Computed values

FeCoNi (P3m1) | GGA-PBE | net magnetic moment μ 1.60 μB per atom [experiment: Fe0.3333Co0.3333Ni0.3333 (alloy, Fm-3m): saturation moment per atom = 1.7 μB (5 K, SQUID magnetometry)]
VTe₂, 2D slab, parallel-stacked bilayer with Te directly above non-interfacial Te | LDA | net magnetic moment μ 0.00 μB per atom
MnFeNi₂Ge₂ (P-3m1, #164), 1:1 superlattice | GGA-PBE | net magnetic moment μ 0.87 μB per atom